First-principles data

formula & space group & system & experiment & functional & theoretical minimum direct band gap [eV] \\
\hline
(010)-oriented BaZnF4 surface & Cmc21 & 14.6-Å-thick slab & - & PBEsol & 4.686 \\
hexagonal Na3Sb & - & - & band gap = 1.1 eV (α) & HSE06@PBE & 0.962 \\
(11-20)-oriented ordered InP0.5Sb0.5 surface & R3m & 6.7-Å-thick slab & - & LDA & 0.511 \\
rock-salt KCl & Fm-3m & (110) surface, 15.8 Å film & bulk KCl (Fm-3m): band gap = 8.5 eV & HSE06 & 5.548 \\
ordered W0.5Mo0.5O3 & Pmn21 & 2D form, 1L nanosheet & - & HSE06@PBE & 3.849 \\
ordered In0.5Ga0.5Se & P63mc & 2D form, 3 layers thick & - & LDA & 0.871 \\
Ge3SSeTe & Cm & - & - & HSE06@PBE & 0.596 \\
PbSnO2 & P4/nmm & 2D form, 2 layers thick & - & PBE0@PBE & 3.047 \\